With DFT-LDA, we obtain for a sheet of α-GeS (1-layer-thick film) (remark: doubtful: it includes the strain energy of another functional's geometry) a formation energy of -0.28 eV/atom.

With DFT (PBE), we obtain for a neutral Zn vacancy in a sheet of ZnIn₂S₄ (calculated in a cell of 28 atoms) (remark: doubtful: the moment doesn't fit the electron count, so bands are partly filled on this k-mesh) a theoretical gap between filled and empty levels of 0.000 eV.

Calculations on a sheet of 4H-SnS2 in P63mc (2 layers) with HSEsol yield a theoretical band gap of 2.19 eV. As measured, bulk SnS2 (4-layer polytype, P63mc) has a band gap of 2.22 eV (optical absorption).

With WC, we obtain for the (100) surface of orthorhombic MgGeN2 in Pna21 (8.2 Å film) an ionization energy of 4.62 eV.

With PET-OMat-S+D3(BJ) (machine-learned potential), we obtain for Bi₄Se₃S₂Te in Cm, no. 8 a volume of 28.4 Å³/atom.

Calculations on an In atom occupying a Cd lattice site (site 2 of 2) in CdZn₂O₃ in P3m1, no. 156 (substitution level 1/6) with PBE+D3 (remark: doubtful) yield a substitution energy of -1.22 eV.

With r2SCAN meta-GGA, we obtain for the (110) face of MnFe in Pm3̄m, no. 221 (3.9 Å thick) (remark: doubtful) a work function of 4.40 eV.

Calculations on the (11-20) surface of MgSiN2 in P3m1 (7.8 Å film) with r2SCAN meta-GGA yield an ionization energy of 4.99 eV.

Calculations on PdAu in P4/nmm, no. 129 with EAM (force field) yield a volume of 15.9 Å³/atom.

Calculations on TiWO4 in Pc with DFT (PBEsol) yield a formation energy of -2.46 eV/atom.

Calculations on the (010) face of MnP-type PtGe in Pnma, no. 62 (5.6 Å thick) with WC (remark: doubtful: it includes the strain energy of another functional's geometry) yield a surface energy of 1.49 J/m2.

Calculations on Ti₄Pt₄SnPb₃ in P4̄3m, no. 215 with MACE-MPA-0 (machine-learned potential) yield a shear modulus (Hill average) of 37.69 GPa, a Young's modulus (Hill average) of 102.2 GPa, a highest zone-centre vibration of the computed cell of 214.7 cm⁻¹, an energy of mixing from TiPtSn and TiPtPb in the F-43m structure of -4.474 meV/atom, a Poisson's ratio (Hill average) of 0.356 and a longitudinal speed of sound in a polycrystal of 3.865 km/s.

Calculations on Sr₂ZrTiO₆ in P4/mmm, no. 123 with r2SCAN0 yield a theoretical band gap of 5.02 eV.

With DFT (PBE), we obtain for a neutral interstitial N atom in Cd₂Al₃CrS₈ in R3̄m, no. 166 (28-atom supercell, elemental reference states) a formation energy of 2.45 eV.

Calculations on Pt₄RuIrNi₂Si₈ in Cm, no. 8 with DFT (PBEsol) yield a density of 10.60 g/cm³, a mean distance to the nearest neighbour of 2.366 Å, a lattice constant a of 10.77 Å, a lattice constant b of 6.942 Å, a lattice constant c of 7.978 Å and a β of the conventional cell of 131.9 °.

Calculations on a sheet of CdP₂SnS₆ in R3̄, no. 148 (number of layers: 2) with rev-vdW-DF2 yield an electron affinity of 4.24 eV.